DFT results

Q: What does r2SCAN give for Ca2(SO4)S [Pbcm]?
A: The V/N is 15.8 Å3/atom.

Q: What does r2SCAN give for KNa2Cu2AgAs2 [C2/m, No. 12]?
A: The V/N is 21.6 Å3/atom.

Task: estimate the r2SCAN result for Fe2AlC [P6_3/mmc, No. 194].
Answer: V/N 10.5 Å3/atom

Q: What does r2SCAN+rVV10 give for MgHgGa3As3Se2 [Cm, No. 8]?
A: The V/N is 24.3 Å3/atom.

Q: What does r2SCAN give for Zr3Cd2B4 [P-3m1, No. 164]?
A: The V/N is 14.2 Å3/atom.

Task: estimate the r2SCAN result for InAlO3 [P6_3/mmc, No. 194].
Answer: V/N 10.9 Å3/atom

Task: estimate the r2SCAN+rVV10 result for AcCuTeSe [P21/c].
Answer: V/N 26.5 Å3/atom

Q: What does r2SCANh give for Pb16PdZr3Ti12O48 [Pm, No. 6]?
A: The V/N is 13.5 Å3/atom.

Q: What does HSEsol give for SrCu16Be7Ge8Te32 [P-4, No. 81]?
A: The V/N is 25.8 Å3/atom.

Task: estimate the r2SCAN+rVV10 result for LiNiCuZnSb2 [I2_12_12_1, No. 24].
Answer: V/N 17.7 Å3/atom

Task: estimate the r2SCAN+rVV10 result for Ca3SiO [P6_3/mmc, No. 194].
Answer: V/N 25.8 Å3/atom
As measured, Ca3SiO (Pnma) has a volume of 20.98 Å³/atom (diffraction).

Q: What does r2SCAN give for Sc3ZrN [R-3m, No. 166]?
A: The V/N is 19.1 Å3/atom.

Task: estimate the r2SCAN result for BeAl2O4 [R-3].
Answer: V/N 10.3 Å3/atom
In experiments on BeAl2O4 (Pnma), the volume is 8.14 Å³/atom (diffraction).

Q: What does r2SCAN+rVV10 give for ordered In0.125Al0.875Sb [C2, No. 5]?
A: The V/N is 29.8 Å3/atom.

Q: What does HSE06 give for CaNdAlO4 [Cmmm, No. 65]?
A: The V/N is 11.7 Å3/atom.

Task: estimate the HSE06 result for TeO3 [Cmcm, No. 63].
Answer: V/N 13.3 Å3/atom
Experimentally, TeO3 (R-3c) has a volume of 11.27 Å³/atom (diffraction).

Task: estimate the r2SCAN result for W3MoGe [P4/nmm].
Answer: V/N 15.6 Å3/atom

Task: estimate the r2SCANh result for PtTa7Nb7WO40 [Cm, No. 8].
Answer: V/N 17.6 Å3/atom

Q: What does r2SCANh give for Ag16Cd8SnGe8S31 [P1, No. 1]?
A: The V/N is 23.2 Å3/atom.

Q: What does r2SCAN give for LaB7C3N4 [P6_3/m, No. 176]?
A: The V/N is 12.7 Å3/atom.

Q: What does PBE0 give for ZnZr(PO4)2 [I-4m2, No. 119]?
A: The V/N is 10.5 Å3/atom.

Q: What does r2SCAN give for HfCdB [R-3m, No. 166]?
A: The V/N is 15.7 Å3/atom.

Task: estimate the r2SCAN+rVV10 result for ordered Hf0.5Ti0.5S3 [Pm, No. 6].
Answer: V/N 19.5 Å3/atom

Q: What does r2SCANh give for BaCa8Ga9Ta3Si6O42 [C2]?
A: The V/N is 12.5 Å3/atom.